Calculated properties

ScInAl2N4 (I-4) by GGA-PBEsol → calculated bandgap 2.5 eV
ordered InTe0.5Se0.5, freestanding sheet by HSE06 hybrid DFT → calculated bandgap 1.9 eV
Sn2MgO3 (P4/nmm) by rev-vdW-DF2 → calculated bandgap 1.2 eV
ordered Sn0.25Ge0.75Br2 (P-6m2, no. 187), (0001) plane strained biaxially by -1.5% by HSE06@PBE → calculated bandgap 2.1 eV
Ba3Al2Sn2 (Immm, no. 71) by AM05 → calculated bandgap 0.0 eV
CuNbO3 (R-3c, no. 167) by B3LYP → calculated bandgap 1.7 eV; vs experiment: CuNbO3 (phase not stated): band gap 2.0 eV (approximate)
Ca3AsSb (Pm-3m), +2.4% uniaxial strain along [110] by GW (G₀W₀@PBE) → calculated bandgap 0.9 eV
AgCuHg (Imma, no. 74) by GGA-PBE → calculated bandgap 0.0 eV
CaPb2Zr3O9 (Amm2) by HSE06@PBE → calculated bandgap 4.4 eV
PbBr2 (Cmce, no. 64), (001) plane strained biaxially by -1% by r2SCAN+rVV10 → calculated bandgap 2.9 eV; vs experiment: unstrained PbBr2 (Pnma): optical gap 3.93 eV (8 K, two-photon excitation spectroscopy)
wurtzite BeTe (P63mc), +1.5% uniaxial strain along [11-20], other dimensions held by HSE06@PBE → calculated bandgap 2.7 eV; vs experiment: unstrained BeTe (F-43m): band gap 2.8 eV (indirect)
WHfSSe3 (P3m1, no. 156) by HSE06 hybrid DFT → calculated bandgap 0.0 eV
CuAu-ordered Ga0.5Al0.5As, uniaxial [100] strain of -1.5% by HSE06@PBE → calculated bandgap 1.7 eV
ordered NbSSe0.5Te0.5 (P3m1, no. 156), P3m1-ordered, unlike-pair fraction 8% by PBE+D3(BJ) → calculated bandgap 0.0 eV
Te-I by DFT-LDA (remark: doubtful: so small a gap may close between the k-points) → calculated bandgap 0.0 eV; vs experiment: band gap 0.33 eV (hexagonal)
Heusler TiCo2Sn, external pressure of 4.5 GPa by GGA-PBEsol → calculated bandgap 0.0 eV
hexagonal YFeO3 (P63/mmc, no. 194), ferromagnetically ordered by r2SCAN meta-GGA → calculated bandgap 0.2 eV; vs experiment: YFeO3 (Pnma): band gap 2.6 eV
BaSeO4 (F-43m) by GGA-PBEsol → calculated bandgap 3.3 eV
ZnSiN2 (R3m, no. 160) by TASK → calculated bandgap 1.6 eV
ZrTiN2O (Cc, no. 9) by HSE06+D3(BJ)-ATM → calculated bandgap 2.8 eV
InAl3SbAs3 (Cm) by GW (G₀W₀@PBE) → calculated bandgap 1.5 eV
cubic perovskite MgSnO3 by SCAN → calculated bandgap 1.6 eV; vs experiment: MgSnO3 (phase not stated): optical gap 3.38 eV (film, direct allowed, spray-deposited from 1:1 Mg:Sn solution, annealed at 500 C, Tauc plot)
K5CuS3 (P-62m, no. 189) by B3LYP → calculated bandgap 2.0 eV
VMoTe4 (P-6m2, no. 187) by DFT-LDA → calculated bandgap 0.0 eV
BeO (F-43m) by GGA-PBEsol → calculated bandgap 6.7 eV; vs experiment: BeO (P63mc): band gap 10.59 eV (ground-state structure, not zinc-blende)
K8Te3Se (Pm-3m) by HSE06@PBE → calculated bandgap 2.7 eV
ordered Ga0.25In0.75N (Pmm2, no. 25) by rVV10 → calculated bandgap 0.0 eV
LiNaO (P4/nmm, no. 129), under biaxial strain of -2.4% in the (001) plane, other dimensions fixed by GGA-PBEsol → calculated bandgap 3.7 eV
NiO, freestanding sheet, biaxial strain ε_∥ = +2% by DFT-LDA → calculated bandgap 0.0 eV
InGaAl2O6 (R3) by HSE06@PBE → calculated bandgap 4.9 eV
InSc2N3 (P-3m1, no. 164), (0001) plane strained biaxially by +0.8% by GGA-PBE → calculated bandgap 1.1 eV
WS2 (P63/mmc, no. 194), (0001) plane strained biaxially by +1% by PBE0@PBE → calculated bandgap 2.0 eV; vs experiment: unstrained WS2 (2H, P63/mmc): band gap 1.35 eV (bulk)